[HSE] Al3Bi2SbO6 (C2/m): calculated band gap = 0.0 eV
[HSE] Nb2Ni3RhAl6 (I4mm), at 20 GPa: calculated band gap = 0.0 eV
[GGA-PBEsol] Ba4PtP (P2/m), +1% biaxial strain in the (010) plane, other dimensions held: calculated band gap = 0.0 eV
[HSE03+SOC] K5AuO2Se (P4/mmm), on the lattice of K5AuO2Te: calculated band gap = 2.2 eV
[evGW0@r²SCAN] Ba2ZnO3 (Immm): calculated band gap = 3.3 eV
[r²SCAN] Ga2AsTe (R-3m): calculated band gap = 0.0 eV
[HSE] ordered BaSe0.25Te0.75 (Pmmm), -1.6% biaxial strain in the (001) plane: calculated band gap = 2.3 eV
[r²SCAN] InAl3Sb4 (P3m1), +2% biaxial strain in the (11-20) plane: calculated band gap = 0.9 eV
[N12-SX] cristobalite-type AlPO4 (I-4), +2.25% uniaxial strain along [100], other dimensions held: calculated band gap = 7.6 eV; vs experimental value: unstrained AlPO4 (phase not stated): optical gap = 8.1 eV
[HSE] NbPt2 (P6/mmm), at 12 GPa: calculated band gap = 0.0 eV
[GGA-PBEsol] LiSrSb (P4/nmm): calculated band gap = 0.7 eV
[B3LYP] Rb2CaCl2I2 (I4/mmm), at 4.5 GPa: calculated band gap = 5.7 eV
[HSEsol] Li2O (P4_2/mnm), +3% biaxial strain in the (001) plane: calculated band gap = 4.6 eV; vs experimental value: unstrained Li2O (Fm-3m): band gap = 8.0 eV (single crystal)
[HSE] ZrSSe (Pmn2_1): calculated band gap = 1.4 eV; vs experimental value: ZrSSe (P-3m1): band gap = 1.46 eV (single crystal, n-type, approximate)
[LDA (VWN)] MgZr2C (R-3m), on the lattice of MgTi2C: calculated band gap = 0.0 eV
[optB86b-vdW] SrZrO3 (P6_3/mmc): calculated band gap = 3.4 eV
[r²SCAN] Li3PTeSe3 (Cm): calculated band gap = 1.9 eV
[GW (G0W0@r²SCAN)] Ga4Al2As5P (Cm): calculated band gap = 2.0 eV
[HSE] SrMgSe2 (R-3m): calculated band gap = 3.2 eV
[GW (G0W0@r²SCAN)] wurtzite BeTe, +0.75% biaxial strain in the (11-20) plane: calculated band gap = 3.2 eV; vs experimental value: unstrained BeTe (zinc blende, F-43m): band gap = 2.8 eV (300 K, indirect, optical reflection)
[evGW@r²SCAN] K2CaBr4 (C2/m): calculated band gap = 7.4 eV
[HSE] AgCu2Br4 (I-4): calculated band gap = 0.0 eV
[HSE] ordered Cd0.25Zn0.75O (R3m): calculated band gap = 1.6 eV; vs experimental value: Cd0.25Zn0.75O (alloy, P63mc): band gap = 2.46 eV (film, near-band-edge luminescence)
[HISS] ordered Hf0.5Ti0.5S2 (C2/c): calculated band gap = 1.6 eV
[HSEsol+SOC] Na2PbHgCl6 (R3), +1.5% uniaxial strain along [1-100], other dimensions held: calculated band gap = 3.1 eV
[SCAN] Al4As2PSb (I-4), on the lattice of Ga4As2PSb: calculated band gap = 1.3 eV
[TASK] ordered Mg2Ge0.5Si0.5O4 (P3m1), on the lattice of Mg4SnSiO8: calculated band gap = 5.8 eV
[HSE] BaPb3Ga4O10 (P1): calculated band gap = 3.5 eV
[LDA (VWN)] Fr2YInI6 (Fm-3m): calculated band gap = 2.4 eV
[GGA-PBEsol] Mg3N2 (P6_3/mmc), -2.25% biaxial strain in the (0001) plane: calculated band gap = 1.4 eV; vs experimental value: unstrained Mg3N2 (anti-bixbyite, Ia-3): band gap = 2.8 eV
[r²SCAN+D3(BJ)-ATM] TiRhCu (C2/c), +3% biaxial strain in the (010) plane: calculated band gap = 0.0 eV
[HISS+SOC] ordered In2S2Te0.5Se0.5 (C2/m): calculated band gap = 0.6 eV